First-principles data

We ran r2SCAN+rVV10 on SrAgTeF (P4/nmm) and found that its formation energy is -2.17 eV per atom.

When MnFeO3 (Ibca) (u: 6.0, double counting: following, bands: pbesol, kelvin: 600, wavelength: 633) is calculated with PBEsol+DMFT at 600 K with U = 6 eV and no U on the anions, paramagnetic, at long wavelengths, the long-wave refractive index by DMFT is 2.51.

We ran HSE06 on TlAgCdTe3 (Cm) and found that its theoretical band gap is 0.24 eV.

We ran r2SCAN on AgCuHgSnTe4 (I-4) and found that its bulk modulus is 45 GPa.

We ran r2SCAN on a (0 0 1)-oriented magnesium germanium diphosphide surface (I-42d) and found that its surface energy is 0.96 J/m².

When Na2CuO2 (Immm) is calculated with r2SCAN+DMFT at 600 K with no U on the anions (remark: as a metal, which may be false), the weight of the conductivity under 0.5 eV by DMFT, as a share of the bands' is 102 %, the daylight transmittance of a 10 nm film by DMFT is 62.9 %, the solar absorptance of a metal's flat surface by DMFT is 76 %, the absorption coefficient at 633 nm by DMFT is 24.6 per μm, the reflectance at 633 nm by DMFT is 26 % and the paramagnet's gap in DMFT's optics is 0.0 eV.

We ran r2SCAN+rVV10 on Rb3TeSe2 (P-62m) (remark: or more) and found that its electron mass in the heaviest direction is 50 mₑ.

We ran r2SCAN+U on BaMn(AsO4)2 (C2/m) and found that its free path beyond which half of the heat is carried at 300 K by the Boltzmann equation in r2SCAN+U is 3.0 nm and its share of the heat-carrying phonons' scattering that is by four-phonon collisions at 300 K by the Boltzmann equation in r2SCAN+U is 20.0 %.

We ran r2SCAN on MgAg6Sn (P4/mmm) and found that its density is 9.06 g/cm³, its energy above competing phases is 27 meV/atom, its cohesive energy is 2.81 eV/atom and its states at Fermi level is 0.30 per eV per atom.

We ran r2SCAN, Reuss's bound at 300 K on β-cadmium diphosphide (P43212) and found that its Reuss bulk modulus at 300 K by r2SCAN is 60.1 GPa.

We ran r2SCAN on Ti2MnBe (Fm-3m) and found that its volume is 12.9 Å³ per atom.

In experiments on CaTiF5 (C2/c), the volume is 14.94 Å³/atom (293 K, diffraction). When CaTiF5 (C2/c) is calculated with r2SCAN+U, the volume is 14.9 Å³ per atom.

We ran r2SCAN on Ca2MgPd2 (Immm) and found that its density is 4.65 g/cm³, its energy above competing phases is -13 meV/atom, its cohesive energy is 3.47 eV/atom and its states at Fermi level is 0.41 per eV per atom.

When Lu3Th (P63/mmc) is calculated with r2SCAN, the density is 10.39 g/cm³, the energy above competing phases is 47 meV/atom, the cohesive energy is 4.69 eV/atom and the states at Fermi level is 1.12 per eV per atom.

We ran r2SCAN+rVV10 on scheelite-type calcium selenate and found that its net magnetic moment is 0.00 μB per atom.

When a (1 2 0)-oriented wurtz-stannite Cu2MgSiS4 surface is calculated with r2SCAN+rVV10, the surface energy is 0.50 J/m².

When YHfN2 (R-3m) is calculated with Meep, on r2SCAN, the wire-grid extinction ratio at 365 nm is 5.8 dB and the wire-grid transmittance at 365 nm is 80 %.

We ran r2SCAN on ThRhC2 (Amm2) and found that its volume is 14.5 Å³ per atom.

We ran r2SCAN on Mg2AlAsN4 (Pmn21) and found that its lattice thermal conductivity in its best direction at 300 K by the Boltzmann equation in r2SCAN is 76.98 W/(m K).

We ran r2SCAN on barium metaantimonate (P-31m) and found that its density is 5.56 g/cm³, its energy above competing phases is -155 meV/atom and its cohesive energy is 4.76 eV/atom.

When La4Cu5Sb8 (P4mm) is calculated with r2SCAN, the ratio of the second-greatest to the greatest of the three principal plasma energies is 1, the share of sunlight that a flat surface absorbs is 47 %, the transmittance of daylight through a film 10 nm thick is 23 %, the plasmonic quality −ε1/ε2 at 633 nm is 0.00, the reflectance at 633 nm is 50 % and the contrast of the reflectance between polarisations at 633 nm is 0 points.

We ran r2SCAN+U with independent particles and r2SCAN+U's gap, where absorption reaches 1 per μm on Cu2VO3(AsO4) (Cc) and found that its photon energy at which absorption reaches 1 per μm is 2.42 eV.

We ran r2SCAN with independent particles and HSE06's gap, where absorption reaches 1 per μm on Y4O4S3 (Cm) (remark: by direct transitions alone, 0.10 eV above the indirect gap) and found that its photon energy at which absorption reaches 1 per μm is 3.52 eV.

We ran r2SCAN on a (1 1 0)-oriented L21 Pd2MnAl surface and found that its surface energy is 1.42 J/m².

When Sc5AsSe5 (C2/m) is calculated with r2SCAN+rVV10, the net magnetic moment is 0.00 μB per atom.

When Hg2Sb2O7 (Fd-3m) is calculated with r2SCAN+rVV10, the density is 9.03 g/cm³, the energy above competing phases is -70 meV/atom and the cohesive energy is 3.71 eV/atom.

We ran HSE06 on CuInSnSe4 (I-4) and found that its lattice thermal conductivity in its best direction at 300 K by the Boltzmann equation in HSE06 is 5.87 W/(m K).

We ran r2SCAN+rVV10, with independent particles on La2H3O (Pn-3m) and found that its film's extinction coefficient k at 193 nm is 1.06 and its film's refractive index n at 193 nm is 1.85.

When CuInSnS4 thiospinel (Imma) is calculated with HSE06 with spin-orbit coupling where it matters, at 300 K, the density-of-states mass of the electrons in HSE06 is 0.71 mₑ.

When Zn4Se3S (P-43m) (temperature: 600, bands: hse06, carriers: holes, doping: 19) is calculated with derived from AMSET without the carriers' screening of phonons (r2SCAN's bands fitted to HSE06's, with spin-orbit coupling), and from the phonons' Boltzmann equation (r2SCAN+rVV10), the peak figure of merit with holes at 600 K for the lattice scaled from 300 K is 0.079.

When CaAl2Si2-type BaMg2As2 is calculated with r2SCAN+rVV10, the density is 4.18 g/cm³, the energy above competing phases is -126 meV/atom and the cohesive energy is 3.55 eV/atom.

We ran HSE06 on tokyoite (Ba2MnV2O8(OH)) and found that its free path beyond which half of the heat is carried at 300 K by the Boltzmann equation in HSE06 is 4.8 nm, its share of the heat-carrying phonons' scattering that is by four-phonon collisions at 300 K by the Boltzmann equation in HSE06 is 19.3 % and its share of the lattice thermal conductivity in HSE06 at 300 K that is left in grains of 50 nm is 86.4 %.